DFT results

Compound; Symmetry; Theory; Result; lab value
Sc3Rh4Ga2; P-3m1; r2SCAN; "unscreened Drude ħω_p 3.04 eV; smallest principal Drude plasma energy ħω_p 2.48 eV; lowest volume plasmon energy Ep 13.93 eV; total solar absorptance of an opaque surface 47 %; luminous transmittance of a 10 nm thick film 26 %; spectral width of the hyperbolic regime 0.00 eV"; -
FeCo2Pt9; P4/mmm; r2SCAN; "Vzz(Fe) 0.44 ×10²¹ V/m²; Fe quadrupolar asymmetry parameter ηQ 0.00; Vzz(Co) 0.54 ×10²¹ V/m²; Co quadrupolar asymmetry parameter ηQ 0.00; unsigned quadrupole coupling constant (QCC) of Co 5.47 MHz; position of the highest-frequency peak in the cobalt NQR spectrum 1.17 MHz"; -
Fe3N; C222_1; r2SCAN; volume per atom 10.5 A^3/atom; Fe3N (P6322): volume = 10.58 Å³/atom (diffraction)
Ba4RhSb; C2/c; r2SCAN; formation energy from the elements -0.60 eV atom⁻¹; -
Pd2CrSe4; P4_122; r2SCAN; volume per atom 20.8 A^3/atom; -
Sr3Ni2Zn4; C2/m; r2SCAN; "C44 16.4 GPa; C55 16.8 GPa; C66 19.5 GPa; C15 -1.6 GPa; C25 -6.2 GPa; C35 -1.6 GPa"; -
CoNiP; F-43m; r2SCAN; "reflectance at 450 nm 44 %; reflectance at 550 nm 52 %; reflectance at 633 nm 57 %; reflectance at 650 nm 58 %"; -
BaEuGa4O8; Imm2; HSE06; theoretical band gap Eg 0.74 eV; -
CsK2Sc(PO4)2; P-3m1; r2SCAN; "Bader partial charge averaged over Cs sites 0.88 e; Bader partial charge averaged over K sites 0.87 e; Bader partial charge averaged over Sc sites 2.21 e; Bader partial charge averaged over P sites 3.86 e; Bader partial charge averaged over O sites -1.57 e"; -
BaGa3; P6_3/mmc; r2SCAN; "absorptive part of the interband relative permittivity at 0.5 eV 70; absorptive part of the interband relative permittivity at 0.75 eV 40; absorptive part of the interband relative permittivity at 1 eV 24; absorptive part of the interband relative permittivity at 1.25 eV 20; absorptive part of the interband relative permittivity at 1.5 eV 18; absorptive part of the interband relative permittivity at 2 eV 11"; -
Rh2Pd2Pt3; C2/m; r2SCAN; "μ0M 0.42 T; Fermi-level spin polarization -7 %"; -
Sr2Pd4Ga3Sn; P-4m2; r2SCAN; "absorptive part of the interband relative permittivity at 0.5 eV 101; absorptive part of the interband relative permittivity at 0.75 eV 51; absorptive part of the interband relative permittivity at 1 eV 41; absorptive part of the interband relative permittivity at 1.25 eV 28; absorptive part of the interband relative permittivity at 1.5 eV 21; absorptive part of the interband relative permittivity at 2 eV 9.0"; -
YAu5; Cm; r2SCAN; density of electronic states at εF 0.50 per eV per atom; -
AuTiF6; C2/m; r2SCAN+U+rVV10; "NN Ti–F separation 1.82 Å; NN Au–F separation 2.10 Å"; -
Y5Sc; Cm; r2SCAN; "ωp 2.62 eV; RMS Fermi velocity 3.13 ×10⁵ m/s; ρλ 23.9 ×10⁻¹⁶ Ω m²; lowest plasma frequency ωp 2.31 eV; max. plasma freq. 2.93 eV; ρλ product along the best axis 19.9 ×10⁻¹⁶ Ω m²"; -
RbHg2InS4; I222; r2SCAN+rVV10 shifted to the HSE06 gap; "index of refraction along a at a wavelength of 589 nm 2.61; refractive index along the b axis at 589 nm 2.46; real part of the refractive index for E ∥ c at 589 nm 2.17"; -